First-principles data

PBE predicts that B3 Cu2 Ir4 (Amm2) has a volume of 12 Å³/atom.
r2SCAN+U gives CsCrWCl6 (C2) a volume of 32 Å³/atom.
r2SCAN+U predicts that Mn1 O7 Sr3 Ti1 (I4mm) has a volume of 13 Å³/atom.
PBE predicts that B2 Ni1 O6 Zr1 (R-3) has a volume of 10 Å³/atom.
r2SCAN gives defect-spinel Al2S3 (NSP calculation) a volume of 19 Å³/atom.
r2SCAN+rVV10 predicts that Cl2 Fe1 H1 O1 (P1) has a volume of 17 Å³/atom.
r2SCAN gives Li4 O6 Ti1 Zr1 (P2/c) a volume of 9 Å³/atom.
r2SCAN+U gives F8 Ge1 Mn1 (C2/m) a volume of 12 Å³/atom.
HSEsol predicts that Cs2MgBr2Cl2 (Pnma) has a volume of 36 Å³/atom.
Measurements on Ag1 O3 Ta1 (R3c) find a volume of 12.10 Å³/atom (diffraction). r2SCAN predicts that Ag1 O3 Ta1 (Im-3) has a volume of 12 Å³/atom.
r2SCAN+U predicts that F7 K1 Ti2 (I4/mmm) has a volume of 13 Å³/atom.
PBE predicts that Ca1 Mn6 P4 (P-6m2) has a volume of 13 Å³/atom.
r2SCAN predicts that Cd1 Te2 Zn1 (P-4m2) has a volume of 32 Å³/atom.
r2SCAN+D4 gives Bi1 F9 Xe1 (P1) a volume of 16 Å³/atom.
r2SCANh predicts that Lu2CdSnO6 (Cm) has a volume of 13 Å³/atom.
Measurements on Au5 Eu1 (P6/mmm) find a volume of 20.53 Å³/atom (diffraction). r2SCAN predicts that Au5 Eu1 (P6/mmm) has a volume of 21 Å³/atom.
PBE gives F3 Fe2 O4 P1 (Ima2) a volume of 16 Å³/atom.
r2SCAN gives LiAg3Bi2O6 (C2) a volume of 16 Å³/atom.
r2SCAN predicts that Lu1 Nb1 O4 (I41/amd) has a volume of 14 Å³/atom.
PBE gives Cr5 Cs1 Se2 Te6 (C2/m) a volume of 27 Å³/atom.
PBE gives O2 Pd1 Rh1 (R-3m) a volume of 12 Å³/atom.
r2SCAN gives Cs1 Cu2 Se3 (Cmcm) a volume of 27 Å³/atom.
r2SCAN+rVV10 gives Ac1 Au1 N1 (P21/c) a volume of 22 Å³/atom.
HSE06 predicts that CuScW2O8 (C2/c) has a volume of 12 Å³/atom.